Simulation summary

1. GaVCSn (P3m1, trigonal): vdW-DF-cx net magnetization 0.05 μB per atom
2. Mn2PtNi5 (Pmmm, orthorhombic): PET-OMat-S (machine-learned potential) lowest q = 0 optical phonon frequency ν_opt (minus sign if imaginary) 120.8 cm-1
3. MnI2, 2D sheet: r²SCAN (remark: not the ground state) maximum local spin moment 4.483 μB
4. In2Ga2Se3Te (Cm): LDA V/N 27.0 Å³ per atom
5. CsGeCl3 (R3m, rhombohedral): GW (G0W0@PBE) calculated energy band gap 2.55 eV
6. hcp Ag (P63/mmc), +2.4% biaxial strain in the (10-10) plane, other dimensions held: optB88-vdW N(E) within ~0.2 eV of EF 0.283 states/eV per atom, average electron speed at the Fermi level 13.83 10⁵ m/s, ΔE vs. the undeformed cell 14.63 meV per atom, average in-plane normal stress (+ tensile, − compressive) 5.133 GPa
7. Bi2SeTe2, sheet: PET-OMAD-S (machine-learned potential) (remark: without LO-TO splitting) top zone-centre optical mode 172 cm-1
8. CaCo2O4 (Pnma), +0.5% uniaxial strain along [100]: HSE06 calculated Eg^dir 3.491 eV
9. InSc3N4 (P-6m2, hexagonal), shear strain of +1.5% between the [11-20] and [0001] directions: MACE-MPA-0 (machine-learned potential) ΔE vs. the undeformed cell 1.011 meV per atom, shear stress component 1.568 GPa
10. Ga4As3P (Pmm2, orthorhombic): PBEsol lowest q = 0 optical phonon frequency ν_opt (minus sign if imaginary) 72.03 cm-1
11. SnGeSe4, sheet: LAK electron affinity 5.32 eV
12. NaCl-type LaS: optB88-vdW B0 85 GPa [observed: bulk modulus = 89 GPa (powder, synchrotron X-ray diffraction in a diamond anvil cell)]
13. TaNbC2 (P-6, hexagonal): PBEsol mass density 10.38 g/cc, mean distance to the closest neighbouring atom 2.156 Å, unit cell dimension a 5.243 Å, c-axis lattice parameter 6.004 Å, mean bond length between the C site and its 5 nearest neighbours 2.176 Å
14. Cs2Nb2I3Br3 (Amm2, orthorhombic): PBEsol electron effective mass 1.47 m0
15. In2Al2As3Sb (R3m): SevenNet-0 (machine-learned potential) shear modulus (VRH average) 19.98 GPa, Young's modulus (Voigt–Reuss–Hill average) 53.00 GPa, c11 76.99 GPa, c12 36.50 GPa, c13 35.81 GPa, c33 89.07 GPa
16. Hf2PtS5Se, 2D sheet, in-plane uniaxial ε = -1%, ⊥ shortest lattice translation: PBE (remark: doubtful) electron affinity 4.82 eV
17. LiHgAs3O6 (R3, rhombohedral): PBEsol (remark: without LO-TO splitting) top zone-centre optical mode 828 cm-1
18. cubic double perovskite Cs2AgInI6: HSE06 calculated energy band gap 0.16 eV
19. Cr3FeSi4 (R3): PBE (remark: doubtful) net magnetization 0.35 μB per atom
20. NbMnCoIn (F-43m): PBE (remark: doubtful: it includes the strain energy of another functional's geometry) enthalpy of formation 0.11 eV per atom
21. InGa5P3As3 (P3m1, trigonal), at a pressure of 4.5 GPa: HSE06@PBE calculated energy band gap 1.63 eV
22. Ta2NbC3 (P-6), on the lattice of Ta2NbN3: revPBE calculated energy band gap 0.00 eV
23. KEuHfMoO6 (F-43m): PBEsol mass density 7.259 g/cc, mean distance to the closest neighbouring atom 2.135 Å, unit cell dimension a 8.009 Å, mean bond length between the Mo site and its 6 nearest neighbours 1.948 Å
24. YGaN2 (P3m1, trigonal): r²SCAN directionally averaged hole effective mass (harmonic mean) 3.760 m0
25. ScGaO3 (R3c, rhombohedral), lattice fixed to that of ScAlO3: HSE06 calculated energy band gap 6.31 eV
26. SiO2 (P3_121, trigonal): r²SCAN V/N 12.6 Å³ per atom [observed: volume = 12.54 Å³/atom (diffraction)]
27. Fe7Pt8Ni (Cmmm, orthorhombic): EAM (force field) B0 213 GPa
28. HfZr2GeO8 (P-4m2, tetragonal): PBEsol directionally averaged hole effective mass (harmonic mean) 1.313 m0
29. CeRh2P2 (P4/nmm): PBE N(E) within ~0.2 eV of EF 0.851 states/eV per atom
30. YSi2VO8 (I-4m2, tetragonal): PBE electron effective mass 3.09 m0
31. In3PAsSb (Imm2, orthorhombic), under biaxial strain of +1.5% in the (100) plane, other dimensions fixed: PET-MAD-S 1.6 (machine-learned potential) ΔE vs. the undeformed cell 5.202 meV per atom, average in-plane normal stress (+ tensile, − compressive) 1.810 GPa
32. Mn2FeTe3 (R32, rhombohedral), (0001)-plane biaxial strain: -2.25%: LDA calculated energy band gap 0.00 eV